Bi4GeS7 [P-3m1] was studied in r2SCAN, over all directions, where its me* equals 0.28 mₑ.
Within HSE06 hybrid DFT, WMn3O6 [R-3] is found to have a computed VBM–CBM gap of 2.68 eV.
Within an optimally tuned hybrid (PBE-based, with a spin-orbit correction), Al4Bi2O9 [Pbam] is found to have a computed smallest vertical gap minus fundamental gap at the optimally tuned hybrid level of 0.00 eV.
Within the study of doping limits (r2SCAN+rVV10, against HSE06's band edges), Au2BaSiSe4 [C2221] is found to have an n-type Fermi-level limit below EC of 0.959 eV.
Cd16RuSi15N32 [P1] was studied in r2SCAN meta-GGA, where its formation enthalpy equals -0.64 eV per atom.
Within band alignment in G0W0 (on r2SCAN's bands), a (0 0 1)-oriented surface of Cs2TeO4 [Pnma] is found to have a G0W0 ionization potential of 7.52 eV and an electron affinity from one-shot GW of 1.15 eV.
TaThN3 [Pnma] (gap: HSE06, wavelength: 589, thickness: 500) was studied in r2SCAN with independent particles and HSE06's gap, at long wavelengths, where its index of refraction n(λ → ∞) at the independent-particle level equals 3.21 and its long-wavelength birefringence in the independent-particle approximation equals 0.027.
Within r2SCAN meta-GGA, ZrWSi [Pnma] is found to have a specific surface energy of the easiest face in its most favourable termination of 2.22 J/m^2 and a work function of the most stable termination of the lowest-energy surface of 3.77 eV.
Within the study of a defect in HSE06 (with r2SCAN+rVV10's lattice and size correction), a niobium dopant on a tin site (NbSn) in SnGa2CdAs4 [I-42m] is found to have a deepest defect level from the nearest band edge (HSE06) of 0.17 eV and a HSE06 niobium donor ionization energy of 0.47 eV.
Within r2SCAN+U, Lu2Ru2O7 [Fd-3m] is found to have a cell volume per atom of 11.6 Å³ per atom.
Ba2MgO3 [Immm] was studied in G₀W₀@r2SCAN, before the exciton, where its one-shot GW bandgap before subtracting the exciton binding energy equals 3.21 eV.
A (1 0 0)-oriented surface of Ru2LiB2 [Cmmm] was studied in r2SCAN meta-GGA, where its r2SCAN molecular adsorption energy of H2O equals -0.94 eV.
calcite-type SrCO3 was studied in an estimate of Ce³⁺'s light (PBEsol ΔSCF and a learned potential's force constants, scaled to measurement), where its predicted energy of the 5d–4f luminescence of Ce³⁺ equals 3.68 eV.
ErSm3O6 [R-3] was studied in r2SCAN meta-GGA, where its bulk modulus B0 equals 146 GPa.
Within r2SCAN+rVV10, KCuIn2Se4 [Cmcm] is found to have a net magnetic moment μ of 0.00 μB/atom.
KSbS2 [C2/c] was studied in HSE06 hybrid DFT, where its computed VBM–CBM gap equals 2.20 eV. Measurements on it find a band gap of 1.67 eV (polycrystal, 300 K, database entry flagged as not calculated).